DFT results

1. AgAlO2 in P63/mmc, +2.25% shear strain between [0001] and [11-20]: PBEsol+D3(BJ) conduction-band effective mass 0.49 mₑ
2. monoclinic In3AsS3 in Cm: v2-sregTM median optical excitation energy 4.732 eV
3. cubic MnRh2Ga in Fm-3m: N12-SX magnetic moment per atom 1.11 Bohr magnetons per atom
4. tetragonal Ti12Cu3Ni in I4/mmm, [110] axis strained uniaxially by +2%: DFT-HSE06 calculated E_g 0.00 eV
5. monoclinic CaIn2SiO6 in Cc, at 4 GPa: DFT-HSE06 calculated lowest direct bandgap 3.911 eV
6. SrRuO3 in I4/mcm, at 1.5 GPa: BEEF-vdW D(E) averaged from about 0.2 eV below to about 0.2 eV above E_F 0.370 states/eV per atom, spin polarization P close to the Fermi level -57.54 %, max. atomic spin moment m_s 1.402 μ_B [expt.: SrRuO3 (Pnma) at ambient pressure: ordered moment 1.4 μB (for Ru, neutron powder diffraction)]
7. cubic Sr2NiTaO6 in Fm-3m: SCAN magnetic moment per atom 0.10 Bohr magnetons per atom
8. orthorhombic C14H8Se2 in Pbca, at 4 GPa: r²SCAN+D3(BJ) conduction-band effective mass 1.42 mₑ